PBEsol gives ilmenite MgTiO<sub>3</sub> (at 6 gigapascals) a V/N of 9.9 A^3/atom. Experimentally, MgTiO3 (R-3) at ambient pressure has a volume of 10.26 Å³/atom (diffraction). PBEsol gives Ruddlesden-Popper Sr<sub>2</sub>MoO<sub>4</sub> a V/N of 13.8 A^3/atom. PBE gives SrCaCd<sub>4</sub>Bi<sub>4</sub> (P2/m, monoclinic) (remark: doubtful) a density of states N(E) averaged over approximately E<sub>F</sub> ± 0.2 eV of 0.045 states/eV per atom. rev-vdW-DF2 predicts that SrSnS3 (R3m) has a lowest optical phonon frequency at Γ (imaginary shown as negative) of 54.65 cm⁻¹. PBE predicts that tetragonal Sr<sub>3</sub>Ru<sub>2</sub>O<sub>7</sub> (under uniaxial strain of -0.75% in the [110] direction) has a density of states N(E) averaged over approximately E<sub>F</sub> ± 0.4 eV of 0.402 states/eV per atom, a spin polarisation near the Fermi level of -26.42 %, a max. atomic spin moment m<sub>s</sub> of 1.350 μB, an energy relative to the unstrained structure of 0.509 meV per atom and a tension-positive uniaxial stress of -1.208 GPa. PBE predicts that VTiO4 (Cmmm) (on the lattice of ZrTiO4) has a total magnetic moment per atom of 0.17 Bohr magnetons per atom. PBEsol predicts that antiperovskite Fe<sub>3</sub>AlC has a density of states N(E) averaged over approximately E<sub>F</sub> ± 0.2 eV of 1.016 states/eV per atom, a spin polarisation near the Fermi level of -47.43 % and a max. atomic spin moment m<sub>s</sub> of 1.026 μB. PBE0@PBE predicts that h-BN (P6<sub>3</sub>/mmc, hexagonal) (under uniaxial strain of +1.5% in the [1-100] direction) has a calculated direct gap E<sub>g</sub>,dir of 5.534 eV. Measurements on BN (hexagonal layered, P63/mmc) find a smallest direct gap of 6.36 eV (film, 300 K, photocurrent excitation spectroscopy). LDA gives ordered Sn<sub>0.5</sub>Ge<sub>0.5</sub>O<sub>2</sub> (Cmmm, orthorhombic) (under uniaxial strain of +3% in the [001] direction) a V/N of 10.6 A^3/atom. PBE gives a 2D slab of ZrSnSe<sub>4</sub> (ε<sub>yy</sub> = +2.4%, other strain components zero, y in-plane and ⊥ shortest lattice vector) a mean nearest-neighbour distance of 2.718 angstrom, a thickness d from the bottommost to the topmost atom of 3.164 angstrom, a shortest bond length from Sn to its first coordination sphere of 2.730 angstrom and a distance from tin to the furthest atom in its first coordination sphere of 2.847 angstrom. PBEsol gives TaNbO5 (Cm) a calculated direct gap E<sub>g</sub>,dir of 2.699 eV. PBEsol gives Pb<sub>3</sub>CdTe<sub>4</sub> (R-3m, rhombohedral) a G<sub>H</sub> of 19.28 GPa, an E<sub>Hill</sub> of 50.97 GPa, an elastic tensor component C<sub>11</sub> of 72.07 GPa, an elastic tensor component C<sub>12</sub> of 33.71 GPa and an elastic tensor component C<sub>13</sub> of 38.07 GPa.